First-principles data

DFT (PBEsol) run on ordered Na₂Se₀.₅S₂.₅ (No. 8) finished: formation energy = -0.7 eV atom⁻¹
DFT-LDA run on Ti₆Ir₇Al₁₆ (No. 225) (remark: doubtful: it includes the strain energy of another functional's geometry) finished: formation energy = -0.7 eV atom⁻¹
DFT (PBE) run on SrHfZn₄Sb₄ (No. 10) (remark: doubtful: it includes the strain energy of another functional's geometry) finished: formation energy = -0.2 eV atom⁻¹
DFT-LDA run on YNi₂Si₂ (No. 139) finished: formation energy = -0.9 eV atom⁻¹
PBE+D3(BJ) run on AuGaS2 (R3m), sheet, 1 layer finished: formation energy = -0.2 eV atom⁻¹
MACE-MPA-0 (machine-learned potential) run on TaWSe₄ (No. 59) (remark: doubtful: it includes the strain energy of another functional's geometry) finished: formation energy = -0.7 eV atom⁻¹
DFT (PBEsol) run on AlGaPAs (Pm) finished: formation energy = -0.4 eV atom⁻¹
DFT (PBEsol) run on NaI (Fm-3m) finished: formation energy = -1.4 eV atom⁻¹ [experiment: formation enthalpy -1.491 eV/atom (compiled standard enthalpy)]
DFT (PBEsol) run on CrGe₂S₃ (No. 71) finished: formation energy = -0.3 eV atom⁻¹
PBEsol+D3 run on GeSiO4 (P21/c) (remark: doubtful: it includes the strain energy of another functional's geometry) finished: formation energy = -2.2 eV atom⁻¹
MACE-MPA-0 (machine-learned potential) run on WMo2C3 (P-6m2) finished: formation energy = -0.1 eV atom⁻¹
PET-OMat-S (machine-learned potential) run on Ru₂CoRh₃ (No. 156) finished: formation energy = 0.1 eV atom⁻¹
r2SCAN meta-GGA run on NbW3Se2S6 (Pm) (remark: doubtful: it includes the strain energy of another functional's geometry) finished: formation energy = -0.8 eV atom⁻¹
DFT (PBEsol) run on YSc₇In₄N₁₂ (No. 107) finished: formation energy = -1.2 eV atom⁻¹
DFT (PBE) run on In₂Sc₅N₇ (No. 12) finished: formation energy = -1.5 eV atom⁻¹
r2SCAN meta-GGA run on Nb5MoN6 (P-6m2) (remark: doubtful: it includes the strain energy of another functional's geometry) finished: formation energy = -1.2 eV atom⁻¹